cobalt chloride, atomically thin sheet; r2SCAN; IP 6.9 eV
SnTi3CGe3 in Cm; PBE; formation enthalpy -0.1 eV/atom
MnPtCoNi5 in Pmmm, no. 47; PBEsol; electronic density of states near the Fermi level (within about 0.2 eV) 1.335 states/eV per atom; spin polarisation in the vicinity of the Fermi level -31.66 %; largest atomic spin magnetic moment 3.106 μB
NbRuC in P-62m, no. 189; PET-MAD-S 1.6 (machine-learned potential); lowest q = 0 optical phonon frequency ν_opt (minus sign if imaginary) -28.75 cm-1
beta-quartz silica, (0001) in-plane biaxial strain of +1%; mBJ; calculated VBM–CBM gap 8.4 eV; vs lab value: unstrained SiO2 (amorphous): band gap = 8.8 eV (photoconductivity threshold taken as the gap)
Sc7InN8 in C2/m, +0.5% biaxial strain in the (010) plane; PBEsol; electron effective mass m* 0.26 mₑ
CuZnPCl, atomically thin sheet; PBE; electronic density of states near the Fermi level (within about 0.2 eV) 0.950 states/eV per atom; spin polarisation in the vicinity of the Fermi level -57.97 %; average in-plane Young's modulus of the sheet 26.48 N/m; largest atomic spin magnetic moment 0.191 μB
TiHfNbN3 in P3m1, no. 156; PET-OMat-S (machine-learned potential) (remark: without LO-TO splitting); highest phonon wavenumber at q = 0 (without LO–TO splitting) 539 cm-1
SnSiC2 in R3m, +1.6% biaxial strain in the (0001) plane; PBEsol; relative change in the (0001) interplanar spacing -0.508 %
lead selenide in I4/mmm, no. 139; rev-vdW-DF2; electron effective mass m* 0.12 mₑ; vs lab value: PbSe (NaCl type, Fm-3m): electron mass = 0.3 m_e (300 K, density-of-states)
CsRbPtI6 in F-43m; r2SCAN (remark: doubtful); hole eff. mass (directional harmonic avg.) 0.879 mₑ
SbNbTe4 in P-6m2, no. 187, under 1 GPa; optB88-vdW; electronic density of states near the Fermi level (within about 0.2 eV) 0.857 states/eV per atom
Au2AlBC2 in P-6m2, no. 187; rev-vdW-DF2; electronic density of states near the Fermi level (within about 0.2 eV) 0.256 states/eV per atom
Cd4S3Se in R-3m, no. 166; PBEsol; DOS at the Fermi level 0.082 states/eV per atom
GdFeCo3B in P6/mmm, no. 191; PBE+U; formation enthalpy -0.3 eV/atom
HfW2 in Fd-3m, on the lattice of HfV2; r2SCAN; electronic density of states near the Fermi level (within about 0.2 eV) 0.382 states/eV per atom
Ti2STe2Se, atomically thin sheet; LDA; vacuum work function 5.2 eV
MgPt3O6 in Cmmm, no. 65; PBEsol; mean atomic volume 11 Å^3/atom
hexagonal iron telluride, +1% strain along the [0001] axis, no transverse cell relaxation; MACE-MPA-0 (machine-learned potential); strain energy 0.681 meV per atom; applied uniaxial stress (σ > 0 for tension) 1.159 GPa
Zr2VWTe8, sheet; HSE06 (remark: not the ground state; doubtful: this k-mesh is coarse for a metal); vacuum work function 5.0 eV
Ga2AlAs2Bi in I-4m2, no. 119; PBE+D3; formation enthalpy -0.2 eV/atom
gamma-gallium selenide, (0001) in-plane biaxial strain of -1%; optB88-vdW; mean atomic volume 26 Å^3/atom; vs lab value: unstrained GaSe (P63/mmc): volume = 24.13 Å³/atom (diffraction)
Si2GeO6 in C222, -2.4% biaxial strain in the (001) plane, other dimensions held; PET-OMAD-S (machine-learned potential); strain energy 12.64 meV per atom; average of the two in-plane principal stresses (tension taken as positive) -5.922 GPa
PdCd7 in Pmm2, no. 25; PET-OMAD-S (machine-learned potential); GH 24.44 GPa; Hill Young's modulus EH 65.87 GPa
LaRu3Si2 in P6/mmm; SCAN (remark: doubtful: it includes the strain energy of another functional's geometry); formation enthalpy -0.7 eV/atom
ZrTiGe2 in Pmmn, no. 59; PBE; electronic density of states near the Fermi level (within about 0.2 eV) 0.399 states/eV per atom
In2Ga3As5 in R3m, no. 160, lattice fixed to that of In2Ga3P5; PET-OMat-S (machine-learned potential); lowest q = 0 optical phonon frequency ν_opt (minus sign if imaginary) 11.33 cm-1
vacancy-ordered double perovskite cesium tellurium chloride in Fm-3m, no. 225, (001) in-plane biaxial strain of +2%; LDA; calculated Eg (direct) 2.764 eV
CoAl2 in Fddd, no. 70; PET-OMat-S (machine-learned potential); mean atomic volume 14 Å^3/atom
La2Co3 in Cmce, +0.8% uniaxial strain along [001]; PET-OMat-S (machine-learned potential); strain energy 0.118 meV per atom; applied uniaxial stress (σ > 0 for tension) 0.254 GPa
Ba2SnPbO6 in P4/mmm, no. 123; vdW-DF-C09; mean atomic volume 15 Å^3/atom
tin disulfide, atomically thin sheet; HSEsol; calculated VBM–CBM gap 2.3 eV